Simulation summary

PET-OMat-S (machine-learned potential) predicts that tetragonal Li2CoMnO4 (lithium cobalt manganese oxide) (I-4m2, tetragonal) has a volume per atom of 8.9 Å³/atom.
PBE+D3(BJ) gives trigonal CdZnSeTe (P3m1, trigonal) (biaxial ε_∥ = +2.25%, (11-20) plane) a volume per atom of 29.2 Å³/atom.
RPBE predicts that In2AlN3 (Cmc21) (-1% uniaxial strain along [010]) has a volume per atom of 14.3 Å³/atom.
PBE gives rutile TiO2 (6 GPa) a volume per atom of 10.4 Å³/atom. Experimentally, TiO2 (P42/mnm) at ambient pressure has a volume of 10.38 Å³/atom (diffraction).
PW91 predicts that monoclinic HfZrCN (Cm, monoclinic) has a volume per atom of 12.5 Å³/atom.
PET-OMat-S (machine-learned potential) gives monoclinic Ni4GeSi3 (Pm, monoclinic) a volume per atom of 12.5 Å³/atom.
Tersoff (force field) predicts that trigonal SiGe3 (P3m1, trigonal) has a volume per atom of 21.9 Å³/atom.
GFN1-xTB (tight binding) predicts that cubic Pd (Fm-3m, cubic) has a volume per atom of 15.8 Å³/atom. Measurements on it find a volume of 14.71 Å³/atom (diffraction).
PBEsol gives BaAl4 (I4/mmm) a volume per atom of 22.9 Å³/atom.
PBEsol gives rhombohedral Cd3ZnS2Se2 (R3m, rhombohedral) (biaxial ε_∥ = +1.5%, (11-20) plane) a volume per atom of 25.4 Å³/atom.
PBEsol predicts that fluorite-type CoSi2 (biaxial ε_∥ = -1.5%, (110) plane) has a volume per atom of 12.3 Å³/atom. When unstrained CoSi2 (Fm-3m) is measured, the volume is 12.87 Å³/atom (diffraction).
SevenNet-0 (machine-learned potential) predicts that hexagonal Ti2AlN (titanium aluminum nitride) (P6_3/mmc, hexagonal) (biaxial ε_∥ = -0.8%, (0001) plane) has a volume per atom of 13.2 Å³/atom.
PET-MAD-S 1.6 (machine-learned potential) predicts that orthorhombic intermetallic AlCu (Pmmn, orthorhombic) (biaxial ε_∥ = +2.4%, (010) plane) has a volume per atom of 13.5 Å³/atom. When unstrained AlCu (C2/m) is measured, the volume is 14.03 Å³/atom (diffraction).
PBE predicts that rhombohedral Al4As3Sb (R3m, rhombohedral) (8 GPa) has a volume per atom of 22.7 Å³/atom.
LDA predicts that zinc-blende GaSb has a volume per atom of 28.2 Å³/atom.
PBEsol gives HgZnSe2 (P3m1) a volume per atom of 25.6 Å³/atom.
PBE gives Co2HfSi2 (I4/mmm) a volume per atom of 13.3 Å³/atom.
LDA predicts that Hg2GeSe4 (I-4) (+0.5% biaxial strain in the (100) plane) has a volume per atom of 25.3 Å³/atom. In the lab, unstrained Hg2GeSe4 (I-4) shows a volume of 25.87 Å³/atom (150 K, diffraction).
vdW-DF predicts that cubic MoTeBr (F-43m, cubic) has a volume per atom of 27.6 Å³/atom.
PET-OMAD-S (machine-learned potential) predicts that PbSrNb2O6 (P4/mmm) (-2.4% biaxial strain in the (001) plane) has a volume per atom of 12.7 Å³/atom.
MACE-MPA-0 (machine-learned potential) predicts that B1 RbCl (3 GPa) has a volume per atom of 32.2 Å³/atom. Experiment gives RbCl (Fm-3m) at ambient pressure a volume of 35.60 Å³/atom (diffraction).
rVV10 gives α-MoTe2 (+1.2% uniaxial deformation along [1-100]) a volume per atom of 26.8 Å³/atom. Experiment gives unstrained MoTe2 (P63/mmc) a volume of 24.96 Å³/atom (diffraction).
r²SCAN gives hexagonal ZrWC2 (zirconium tungsten carbide) (P-6m2, hexagonal) a volume per atom of 11.8 Å³/atom.
PBE predicts that tetragonal Mn2CoGaN (manganese cobalt gallium nitride) (P4/mmm, tetragonal) has a volume per atom of 10.7 Å³/atom.